When Ca$_{2}$Sn$_{3}$O$_{8}$ in C2/m (+2% [010] uniaxial strain, lateral dimensions fixed) is calculated with rigid-ion Morse (force field), the strain energy is 3.971 meV/atom and the uniaxial stress (tension positive) is 4.501 GPa.
When WMo$_{2}$STe$_{3}$Se$_{2}$ in Cm (biaxially strained by -1.5% in the (001) plane) is calculated with BEEF-vdW, the strain energy is 5.933 meV/atom and the mean in-plane normal stress in the tension-positive convention is -2.516 GPa.
When Ti2RhPtGa2 in P-6m2 (+1.6% biaxial strain in the (0001) plane) is calculated with DFT-PBEsol, the DOS near E$_{F}$ (about ±0.2 eV) is 0.503 states/eV per atom, the strain energy is 7.740 meV/atom and the mean in-plane normal stress in the tension-positive convention is 5.417 GPa.
We ran DFT-HSE06 on WCdBa2O6 in I4/m, tetragonal (pressurized to 4 GPa) and found that its change in cell volume is -2.818 %.
We ran TASK on TiRuFeGe in F-43m (under uniaxial strain of +3% in the [001] direction) (remark: doubtful: the gap is so narrow that the bands may be crossed or inverted) and found that its theoretical direct band gap is 0.202 eV.
When Mg2SiTe4 in I-42m is calculated with DSH, the theoretical band gap is 2.80 eV.
When MnSn in P2$_{1}$3 (cell parameters taken from MnGe) is calculated with DFT-r2SCAN, the DOS near E$_{F}$ (about ±0.2 eV) is 0.388 states/eV per atom, the spin polarization around the Fermi energy is -28.61 % and the largest single-site spin moment (m$_{max}$) is 2.474 Bohr magnetons.
We ran MACE-MPA-0 (machine-learned potential) on BaAu$_{2}$SnTe$_{4}$ in I222 and found that its V/N is 36.7 Å^3/atom.
We ran DFT-PBEsol on CuAl2-type CuIn2 in I4/mcm and found that its V/N is 19.1 Å^3/atom.
When Al4As3Sb in R3m is calculated with GFN1-xTB (tight binding), the V/N is 22.6 Å^3/atom.
We ran DFT-HSE06 on B2AsSb in P-4m2 (-2.25% uniaxial strain along [001], other dimensions held) and found that its theoretical direct band gap is 1.305 eV.
When MgAs$_{2}$O$_{6}$ in P-31m (under uniaxial strain of -1.6% in the [11-20] direction) is calculated with SevenNet-l3i5 (machine-learned potential) (remark: without LO-TO splitting), the highest-frequency Γ mode without LO–TO splitting is 702 cm^-1.
We ran PET-OMat-S (machine-learned potential) on Si3Te4 in R-3m (remark: doubtful: it includes the strain energy of another functional's geometry) and found that its formation energy from the elements is 0.10 eV/atom.
We ran SevenNet-l3i5 (machine-learned potential) on Ag$_{2}$CdPbTe$_{4}$ in I-42m and found that its formation energy from the elements is -0.19 eV/atom.
When HgGa4Sb4Te in R3m (+2% uniaxial strain along [11-20]) is calculated with DFT-r2SCAN (remark: doubtful: differences from other cells or methods may come from unequal k-meshes, smearings or other settings; without LO-TO splitting), the highest-frequency Γ mode without LO–TO splitting is 220 cm^-1.
We ran DFT-HSE06 on Hg2SeS in C2/m (on the lattice of Pb2SeS) and found that its theoretical band gap is 0.49 eV.
We ran DFT-PBEsol on TiWAl in P6$_{3}$/mmc and found that its V/N is 15.3 Å^3/atom.
When Ti$_{3}$Ir in Cmcm is calculated with DFT (LDA), the formation energy from the elements is -0.59 eV/atom.
Experiment gives SiO2 (C2/c) a volume of 12.67 Å³/atom (298 K, diffraction). When moganite (SiO$_{2}$) in C2/c is calculated with PBEsol+D3(BJ), the V/N is 11.3 Å^3/atom.
We ran PET-OMat-S (machine-learned potential) on ScRh$_{2}$Ni in P4/mmm (remark: without LO-TO splitting) and found that its highest-frequency Γ mode without LO–TO splitting is 255 cm^-1.
We ran DFT-r2SCAN on NaBiHf$_{2}$O$_{6}$ in Imm2 and found that its hole eff. mass (directional harmonic avg.) is 1.700 m_e.
We ran PET-MAD-S 1.6 (machine-learned potential) on ZrTi2Ru3 in P4/mmm and found that its formation energy from the elements is -0.78 eV/atom.
When Zr$_{2}$InN in R3m is calculated with DFT-r2SCAN, the phonon-limited in-plane resistivity ρ$_{ab}$ at room temperature is 25.47 μΩ·cm, the c-axis resistivity due to electron-phonon scattering at room temperature is 63.53 μΩ·cm, the e-ph coupling constant is 0.391 and the average distance an electron travels between collisions at room temperature is 5.816 nm.
When ordered ScIn$_{0.5}$Ga$_{0.5}$O$_{3}$ in P-3m1 (under an applied pressure of 6 GPa) is calculated with DFT-PBEsol, the V/N is 11.7 Å^3/atom.